compound	symmetry	case	method	remark	result	experiment
CuInSnS4	#82	-	HSE06 hybrid DFT	-	calculated minimum direct band gap 1.82 eV	CuInSnS4 (I-4): band gap = 1.4 eV (nanostructure, UV-vis absorption)
SrAl2Sb2O7	#155	(0001)-oriented surface	r2SCAN meta-GGA	may be polar	surface energy 1.91 J m-2	-
Ca2HfO4	#55	-	r2SCAN meta-GGA	-	mass density 5.84 g/cm³; formation energy with respect to competing phases 3 meV/atom; cohesive energy (E_coh) 6.65 eV per atom	-
HfNb6Mo2	#12	temperature: 1600	PET-MAD, by classical dynamics	-	average linear CTE (300–1600 K, MD with a universal MLIP) 6.3 ppm/°C	-
Zr3Ge2	#127	-	DFT (PBEsol)	-	bulk modulus B 135 GPa	-
ordered AlSb0.25As0.75	#215	-	HSEsol	-	calculated energy gap 1.30 eV	-
V6CoSi	Pm-3	no spin	r2SCAN meta-GGA	-	ΔHf -0.30 eV per atom	-
Y3BiS6	P21/m	-	HSE06 hybrid DFT	-	calculated energy gap 2.65 eV	-
MnCo	P4/mmm	(110) surface	r2SCAN meta-GGA	-	work function 4.27 eV	-
Y2CuSb4	#115	-	r²SCAN+rVV10	-	mass density 6.92 g/cm³; formation energy with respect to competing phases 7 meV/atom; cohesive energy (E_coh) 4.23 eV per atom; density of states at the Fermi level 0.31 per eV per atom	-
SmCoC2	#9	-	r²SCAN+rVV10	-	shear modulus of elasticity 95 GPa; elastic modulus (E) 243 GPa	-
Zn2GeTe4	I-42m	-	HSE06 hybrid DFT	-	calculated energy gap 1.35 eV	-
LaIr3Ga2	#191	(11-21)-oriented surface	r2SCAN meta-GGA	-	surface energy 1.62 J m-2	-
ScFeGe	#189	non-spin-polarized	r2SCAN meta-GGA	-	volume 15.0 A^3/atom	-
CeCuAsH	#129	-	r2SCAN meta-GGA	the magnetic order is undecided	largest atomic magnetic moment 0.92 μB; spontaneous magnetization 0.18 T; absolute DOS spin polarization at EF 56 %	-
Ge3Se4	#19	-	HSE06 hybrid DFT	-	calculated minimum direct band gap 1.99 eV; calculated Eg (with SOC) 1.76 eV	-